DFT results

SrAl2Cl8 (space group P2/c)
functional: r²SCAN+rVV10
bulk modulus B0: 15 GPa

ScCu4 (space group I4/m)
functional: DFT (r2SCAN)
mean atoms-in-molecules (AIM) charge on Sc: 1.53 e
mean atoms-in-molecules (AIM) charge on Cu: -0.38 e

FePO4 (space group Cmcm)
functional: r²SCAN+U
pressure coefficient of the band gap dE_g/dP: 0.1 meV/GPa
calculated band gap volume deformation potential: -0.01 eV
calculated derivative of the smallest direct gap with respect to ln V: -0.01 eV
logarithmic derivative of the magnetic moment with respect to volume: 0.07
bulk modulus −V(∂P/∂V): 104 GPa
experiment: bulk modulus 104 GPa (high-pressure neutron powder diffraction)

DyErSe2Br2 (space group Pmm2)
functional: r²SCAN+rVV10
effective hole mass for density of states calculations: 1.7 m0
Nv at room temperature: 5.7e+19 cm^-3
energy separation between the two highest valence bands: 0.02 eV

Fe5B6 (space group Cmmm)
functional: DFT (r2SCAN)
imaginary part of the interband dielectric function at 3 eV: 13
imaginary part of the interband dielectric function at 5 eV: 8.5

KInGe2Cl8 (space group P-1)
functional: r²SCAN+rVV10
average Bader volume of K: 21.3 Å³
average Bader volume of In: 13.8 Å³
average Bader volume of Ge: 21.0 Å³
average Bader volume of Cl: 30.8 Å³

Hf3CuBi (space group C2/m)
functional: DFT (r2SCAN)
enthalpy of formation: -0.1 eV per atom

Ba2CaBiO6 (space group R-3)
functional: hybrid DFT (HSE06)
calculated single-spin-channel band gap: 4.15 eV

C10H10F2O4S2 (space group P-1)
functional: hybrid DFT (HSE06)
calculated energy gap: 5.0 eV

AgInSn2 (space group R3m)
functional: DFT (r2SCAN)
Ag 4d partial density of states at the Fermi level per eV per Ag atom: 0.076
In 5s partial density of states at the Fermi level per eV per In atom: 0.094
In 5p partial density of states at the Fermi level per eV per In atom: 0.32
Sn 5s partial density of states at the Fermi level per eV per Sn atom: 0.096
Sn 5p partial density of states at the Fermi level per eV per Sn atom: 0.51

CsAsTeO6 (space group P312)
functional: DFT (r2SCAN)
magnitude of the O quadrupole coupling constant: 7.30 MHz
maximum oxygen nuclear quadrupole resonance (NQR) frequency: 1.95 MHz

K2LaPu3O12 (space group C2/m)
functional: r²SCAN+U
Js: 0.12 T

Y2CoCuC (space group P4/mmm)
functional: DFT (r2SCAN)
unscreened plasma frequency: 3.17 eV
root-mean-square Fermi velocity: 3.98 ×10⁵ m/s
product of resistivity and mean free path: 20.8 ×10⁻¹⁶ Ω m²
minimum plasma frequency: 3.00 eV
maximum plasma frequency: 3.48 eV
ρλ along the most favorable axis: 18.2 ×10⁻¹⁶ Ω m²

Ba3BAsS7 (space group Pnma)
functional: r²SCAN+rVV10 shifted to the HSE06 gap
refractive index na at 589 nm: 2.23
b-axis refractive index at 589 nm: 2.36
refractive index n in the crystallographic c direction at λ = 589 nm: 2.33

FeNi12As3 (space group P4/mmm)
functional: DFT (r2SCAN)
V/N: 11 Å³/atom

NiFeNbO4F2 (space group Pm)
functional: r²SCAN+U
B/G: 2.31
vl: 7.12 km s⁻¹
shear sound velocity: 3.73 km s⁻¹
average acoustic velocity: 4.18 km s⁻¹
Debye temperature: 556 K
minimum lattice thermal conductivity κ_min: 1.6 W/mK

C7H4CuNS2 (space group I-4)
functional: r²SCAN+rVV10 shifted to the HSE06 gap
n(0): 2.02
electronic dielectric constant: 4.09
RI at 589 nm: 2.13
Δn (long-wavelength limit): 0.198
birefringence at 589 nm: 0.243
Abbe value: 12

Sc3Ru2Zn (space group P-3m1)
functional: DFT (r2SCAN)
remark: metallic, and in good metals electrons carry most of the heat
B/G: 2.49
vl: 5.44 km s⁻¹
shear sound velocity: 2.78 km s⁻¹
average acoustic velocity: 3.12 km s⁻¹
Debye temperature: 362 K
minimum lattice thermal conductivity κ_min: 0.93 W/mK

Rb2PbSeS (space group P21/m)
functional: r²SCAN+rVV10 shifted to the HSE06 gap
n(0): 2.26
electronic dielectric constant: 5.10
RI at 589 nm: 2.65
Δn (long-wavelength limit): 0.242
birefringence at 589 nm: 0.494
E_onset (direct absorption, α = 1/μm): 2.02 eV

C4H6Ag2Mo4N6O13 (space group P-1)
functional: r²SCAN+rVV10
electron effective mass me* at 2° from a: 11 m0

AuVO4 (space group Cc)
functional: r²SCAN+rVV10
effective electron mass at 8° to the a* axis: 0.90 m0
effective electron mass at 8° to the c direction: 4.0 m0
electron mass parallel to the b-axis: 23 m0

BaPd2Si2 (space group C2/c)
functional: DFT (r2SCAN)
resistivity × MFP, worst axis: 33.3 ×10⁻¹⁶ Ω m²

ZrCuZn3 (space group P21/m)
functional: DFT (r2SCAN)
width of the photon-energy range with hyperbolic dispersion: 0.00 eV
mean imaginary part of the interband dielectric function from 800 to 2500 nm: 46

Zr3Ni2PdAl3 (space group P-62m)
functional: DFT (r2SCAN)
elastic shear modulus: 60.8 GPa
Young's modulus (Y): 160 GPa
lateral contraction ratio ν: 0.32
theoretical density: 6.46 g/cm³
bulk modulus −V(∂P/∂V): 147 GPa
universal anisotropy index A^U: 2.3